Computed values

Compound	Space group	Case	Functional	Remark	Result	measured
Ga7AlTe4Se4	P3m1	Ge substituting for Ga (site 5 of 7), 1 in 21	r2SCAN+D3(BJ)	-	a 3.922 Å; c 33.00 Å; average nearest-neighbor distance at the 4-coordinate dopant site 2.623 Å; ΔV/V (per-atom volumes) -0.151 %	-
tetragonal RbIn$_4$	I4/mmm, tetragonal	neutral In-on-Rb antisite defect (In$_{Rb}$), supercell of 25 atoms	r²SCAN	-	average outward movement of the atoms coordinating the defect site -0.028 Å; maximum change in position of a host atom 0.083 Å	-
(1 0 0)-oriented orthorhombic MnVSb$_2$O$_8$ surface	Cmmm, orthorhombic	slab thickness = 9.7 Å	PBEsol	-	total magnetic moment per atom 0.28 μB/atom	-
hexagonal molybdenum mononitride (MoN)	P6$_3$/mmc, hexagonal	Ge-for-Mo substitution (Ge$_{Mo}$) (site 1 of 2), substituted fraction x = 1/16	HSE06	doubtful: it includes the strain energy of another functional's geometry	substitutional energy 3.28 eV	-
(1 1 0)-oriented tetragonal TiTa$_4$W$_5$ surface	P4/mmm, tetragonal	slab thickness = 6.8 Å	HSE06	-	electronic DOS in a window of about ±0.2 eV centered on the Fermi energy 0.760 states/eV per atom	-
Sn6SSe5	C2/m	(010) surface, 6.3 Å film	HSE06	doubtful: it includes the strain energy of another functional's geometry	γ$_{surf}$ 0.49 J/m^2	-
monoclinic ordered Hf$_{0.5}$Zr$_{0.5}$S$_2$	C2/c, monoclinic	free-standing 2D crystal, number of layers: 2	rev-vdW-DF2	-	CBM depth below vacuum 5.44 eV	-
(1 1 0)-oriented tetragonal Rh$_5$Zn$_4$Si surface	P4/mmm, tetragonal	slab thickness = 6.2 Å	PBEsol	-	electronic DOS in a window of about ±0.2 eV centered on the Fermi energy 0.843 states/eV per atom	-
hexagonal zinc sulphide	-	-	r²SCAN	-	CBM effective mass 0.20 m0	electron mass = 0.28 m_e (experimental value quoted from Madelung's 1992 compilation)
kesterite-type copper zinc germanium sulfide	-	Ta-for-Cu substitution (Ta$_{Cu}$) (site 1 of 2), substituted fraction x = 1/10	r²SCAN	-	substitutional energy 2.26 eV	-
tetragonal MnNiCu$_2$	I4/mmm, tetragonal	-	PBEsol	-	formation energy per atom 0.03 eV/atom	-
(0 1 0)-oriented gamma-cesium lead triiodide surface	Pnma, orthorhombic	slab thickness = 9.5 Å	HSE12	-	theoretical E$_g$ 3.84 eV	-
triclinic InGa$_2$BNP$_3$	P1, triclinic	-	PBEsol	-	bulk modulus 108 GPa	-
Pd4Ni2Ge2Si	Amm2	neutral Si vacancy, 36-atom cell, from the pure elements	PET-OMat-S (machine-learned potential)	-	formation energy E$_f$ 2.97 eV	-
orthorhombic CN	Pnnm, orthorhombic	Se-for-N substitution (Se$_{N}$), substituted fraction x = 1/32	r²SCAN	-	substitutional energy 9.21 eV	-
orthorhombic CuAgIn$_2$Sb$_2$S$_8$	Imm2, orthorhombic	-	r2SCAN+D3(BJ)	-	formation energy per atom -0.50 eV/atom	-
(1 0 0)-oriented tetragonal ZrMnPt$_2$ surface	I4/mmm, tetragonal	slab thickness = 6.0 Å	PET-OMat-S (machine-learned potential)	-	γ$_{surf}$ 1.66 J/m^2	-
orthorhombic gold(I) iodide (AuI)	Fddd, orthorhombic	Br-for-I substitution (Br$_{I}$), substituted fraction x = 1/16	MACE-MPA-0 (machine-learned potential)	doubtful: it includes the strain energy of another functional's geometry	substitutional energy -0.10 eV	-
rock-salt SnTe	Fm-3m	Co substituting for Sn, 1 in 16	r²SCAN	doubtful: the cells may differ in a second way, such as a distortion that only some of them made, so their differences needn't come from the stated change	theoretical gap between the highest occupied and lowest unoccupied levels 0.119 eV	-
(0001)-oriented trigonal Nb$_5$Mo$_4$ surface	P$\bar{3}$m1, trigonal	slab thickness = 8.3 Å	r²SCAN	-	E$_{vac}$ − E$_F$ 3.77 eV	-
(0 0 1)-oriented orthorhombic strontium stannate surface	Pnma, orthorhombic	slab thickness = 11.4 Å	r²SCAN	-	ionization potential (IP) 6.24 eV	SrSnO3 (Pnma): ionisation energy = 7.923 eV (film, 11 nm, in situ UPS)
rhombohedral Fe$_2$Co$_3$	R$\bar{3}$m, rhombohedral	-	MACE-MPA-0 (machine-learned potential)	not the ground state	formation energy per atom 0.07 eV/atom	-
B20 ruthenium monosilicide	-	Fe-for-Si substitution (Fe$_{Si}$), substituted fraction x = 1/16	HSE06	doubtful: the cell isn't fully relaxed	theoretical maximum bandgap in the neighbourhood of the Fermi energy 0.434 eV; theoretical gap between the highest occupied and lowest unoccupied levels 0.000 eV; total magnetization of the cell 4 μB; maximum atom-resolved spin moment 3.631 μB	undoped RuSi (P213): band gap = 0.31 eV (activated resistivity)
orthorhombic Ta$_2$Ti$_3$WRu$_6$	Immm, orthorhombic	-	PET-OMat-S (machine-learned potential)	-	polycrystalline shear wave velocity 2.663 km/s; Debye temperature derived from elastic moduli 359.1 K	-